Simulation summary

## Ga₂Zr₃ (100) [No. 127], thickness t = 7.3 Å
DFT-PBEsol results
surface energy: 2.19 J/m²

## CuBaP [No. 194]
DFT (LDA) results
lattice constant a: 4.086 Å
lattice constant c: 9.123 Å
density: 5.837 g/cm³
mean distance to the nearest neighbour: 2.667 Å
shortest distance between two atoms: 2.359 Å
expt.: a = 4.239 Å (X-ray diffraction)

## MoO3 [Ama2]
PBE+D3(BJ) results
density: 3.847 g/cm³
mean distance to the nearest neighbour: 1.754 Å
lattice constant b: 9.335 Å
mean distance from Mo to its 4 nearest neighbours: 1.800 Å
expt.: MoO3 (molybdite, Pnma): density 4.71 g/cm³ (299 K, X-ray density)

## bismuth telluroiodide [No. 156], two-dimensional crystal, 1 monolayer
PBE+D4 results
formation energy: -0.41 eV per atom

## Al₃Ga₃As₂PSb₃ (101̄0) [No. 157], thickness t = 18.8 Å
PET-OMat-S (machine-learned potential) results
surface energy: 0.42 J/m²

## antifluorite rubidium sulfide [No. 225]
DFT-PBE results
volume: 40.0 Å³ per atom
expt.: volume 37.31 Å³/atom (diffraction)

## SrCl2 [Pnnm], (100) surface, 16.5 Å film
r2SCAN+D3(BJ)-ATM results
ionization potential: 7.75 eV

## rutile tin dioxide (001) [No. 136], thickness t = 4.8 Å
PW91 results
electron affinity: 5.73 eV
expt.: SnO2 (P42/mnm): electron affinity 4.8 eV

## ordered Mg₀.₅Zn₀.₅S₀.₅Se₀.₅ (112̄0) [No. 156], thickness t = 4.1 Å
DFT-PBE results
surface energy: 0.35 J/m²

## geikielite (magnesium titanate) [No. 148], Li substitutional on Mg, 1 out of 8
HSEsol results
calculated widest gap near the Fermi level: 4.820 eV
calculated gap between filled and empty levels: 0.000 eV
net spin moment of the cell: 1 μB
largest spin moment on one atom: 0.099 μB
expt.: undoped MgTiO3 (R-3): band gap 3.7 eV (298 K)

## wurtzite lithium fluoride, O substitutional on F, 1 out of 18
DFT-PBEsol results
net spin moment of the cell: 1 μB
largest spin moment on one atom: 0.735 μB

## AlGaSb2 [P3m1]
MACE-MPA-0 (machine-learned potential) results
remark: doubtful: the cell and its end members may not have kept one structure
energy of mixing from AlSb and GaSb in the P63mc structure: -4.416 meV/atom

## NaLaZrTiO6 [P2/m]
DFT-PBE results
bulk modulus: 156 GPa

## ordered W₀.₅Mo₀.₅S₁.₂₅Te₀.₇₅ [No. 8], two-dimensional crystal, 1 monolayer
PBE+D3(BJ) results
mean distance to the nearest neighbour: 2.477 Å
height between the outermost atoms: 4.084 Å
lattice constant a: 3.291 Å
lattice constant b: 11.23 Å

## InVC2 [R3m]
rSCAN results
remark: doubtful
hole mass (harmonic mean over directions): 0.735 m_e

## Cu3Au-type MnPt₃ (111), thickness t = 9.1 Å
RPBE results
remark: doubtful
density of states within about 0.2 eV of the Fermi level: 0.971 states/eV per atom

## NbVO5 [Cm], (010) surface, 5.6 Å film
DFT (LDA) results
calculated band gap: 2.00 eV

## InScYN₃ [No. 107]
DFT-HSE06 results
calculated smallest direct gap: 1.777 eV

## ZnBe₅Hg₃Cd₃S₁₂ [No. 157]
PET-OMat-S+D3(BJ) (machine-learned potential) results
volume: 19.7 Å³ per atom

## ordered LiTa₀.₅Nb₀.₅O₃ (112̄0) [No. 148], thickness t = 10.3 Å
HSE06@PBE results
calculated smallest direct gap: 5.151 eV

## ordered Ge₁.₅Si₁.₅N₄ [No. 174], neutral Ge monovacancy, 28 atoms per supercell
RPBE results
net spin moment of the cell: 3.999 μB
largest spin moment on one atom: 0.847 μB

## Al₇P₃As₄ [No. 5]
GFN1-xTB (tight binding) results
volume: 21.5 Å³ per atom

## rock-salt lithium hydride (110), thickness t = 5.7 Å
DFT-HSE06 results
ionization potential: 5.16 eV

## GdFe2Ge2 [I4/mmm], (100) surface, 4.0 Å film
DFT-PBEsol results
work function: 4.21 eV

## ordered Hg₀.₅Zn₀.₅S₀.₅Se₀.₅ (112̄0) [No. 156], thickness t = 8.0 Å
DFT-HSE06 results
electron affinity: 3.99 eV

## SnMoSi (0001) [No. 153], thickness t = 9.3 Å
MACE-MPA-0 (machine-learned potential) results
surface energy: 0.82 J/m²

## IrNiGeSi [Pmm2], (110) surface, 9.1 Å film
DFT (LDA) results
work function: 5.07 eV

## TiThB₄ [No. 65], neutral B monovacancy (site 1 of 3), 24 atoms per supercell
r2SCAN+SOC results
density of states within about 0.4 eV of the Fermi level: 0.357 states/eV per atom

## Ni₃CoSi₈ [No. 65], Ge substitutional on Si (next to 2 Co, 2 Ni and 6 Si), dopant: Ge, 12.5%
DFT-r2SCAN results
density of states within about 0.4 eV of the Fermi level: 0.182 states/eV per atom

## NbWS2Se2 [Cm], sheet, 1 layer
PBE+D3(BJ) results
mean distance to the nearest neighbour: 2.464 Å
height between the outermost atoms: 3.285 Å
lattice constant a: 3.305 Å
lattice constant b: 5.733 Å

## RuMo₃Si₄ [No. 187]
DFT-PBEsol results
volume: 14.1 Å³ per atom

## hafnium carbide (0001) [No. 194], thickness t = 7.0 Å
DFT-PBE results
mean distance to the nearest neighbour: 2.223 Å
distance between the film's outermost nuclei: 4.488 Å
shortest distance between two atoms: 2.223 Å